Calculated properties

- In$_2$O$_3$ [No. 36]: HSE enthalpy of formation -1.36 eV per atom; vs experimental value: In2O3 (cubic, Ia-3): formation enthalpy = -925.79 kJ/mol (298.15 K)
- CdSbSe$_2$Cl [No. 12]: SOGGA enthalpy of formation -0.54 eV per atom
- LuSc$_3$C$_3$ [No. 9]: r2SCAN+SOC (remark: doubtful: it includes the strain energy of another functional's geometry) enthalpy of formation -0.67 eV per atom
- In$_3$Al$_3$P$_5$Sb [No. 156]: TM (remark: doubtful: it includes the strain energy of another functional's geometry) enthalpy of formation -0.22 eV per atom
- C6H4ClP3 [P-1]: LDA (remark: doubtful: it includes the strain energy of another functional's geometry) enthalpy of formation 0.22 eV per atom
- ScTaFeGe$_2$ [No. 12]: GAM enthalpy of formation -0.24 eV per atom
- SrMgAg$_2$Ga$_2$ [No. 164]: SCAN (remark: doubtful: it includes the strain energy of another functional's geometry) enthalpy of formation -0.38 eV per atom
- DyPo [No. 166]: r²SCAN (remark: doubtful: it includes the strain energy of another functional's geometry) enthalpy of formation -1.42 eV per atom
- rock-salt SnS: GGA-PBEsol enthalpy of formation -0.56 eV per atom; vs experimental value: SnS (Pnma): formation enthalpy = -100 kJ/mol, or -0.52 eV per atom
- Cs$_2$CaPb$_2$Te$_4$ [No. 12]: PET-OMat-S (machine-learned potential) enthalpy of formation -0.91 eV per atom
- Sn$_4$P$_5$N$_3$ [No. 146]: PET-OMat-S (machine-learned potential) enthalpy of formation 0.17 eV per atom
- Cu$_2$HgPbS$_2$Te$_2$ [No. 42]: HSE (remark: doubtful: it includes the strain energy of another functional's geometry) enthalpy of formation -0.18 eV per atom
- W$_2$Mn$_3$Au [No. 194]: MACE-MPA-0 (machine-learned potential) enthalpy of formation 0.17 eV per atom
- Au$_4$Ag$_4$Si [No. 139]: r²SCAN enthalpy of formation 0.04 eV per atom
- TiCo$_4$Ge$_3$ [No. 139]: BEEF-vdW enthalpy of formation -0.23 eV per atom
- Sc5SbBi4 [I4/m]: GGA-PBEsol enthalpy of formation -0.78 eV per atom
- MgCdZn2Se4 [I-4m2]: r²SCAN enthalpy of formation -0.77 eV per atom
- AgSc$_4$AlSe$_8$ [No. 111]: MACE-MPA-0+D3(BJ) (machine-learned potential) enthalpy of formation -1.14 eV per atom
- Hg2Be3SSe4 [R3m]: SCAN+rVV10 (remark: doubtful: it includes the strain energy of another functional's geometry) enthalpy of formation -0.56 eV per atom
- Li$_2$TaBiSe$_6$ [No. 148]: GGA-PBEsol enthalpy of formation -0.55 eV per atom
- Co$_4$Ag$_3$In$_3$Sn$_2$ [No. 160]: PET-OMat-S (machine-learned potential) (remark: not the ground state) enthalpy of formation 0.24 eV per atom
- Pd4Ag2ZnGa [P4/mmm]: GGA-PBEsol enthalpy of formation -0.42 eV per atom
- HfMn2Ni9 [I4/mmm], I4/mmm order with 56% unlike pairs: r²SCAN enthalpy of formation -0.26 eV per atom
- HgScAu [No. 189]: r2SCAN-L (remark: doubtful: it includes the strain energy of another functional's geometry) enthalpy of formation -0.44 eV per atom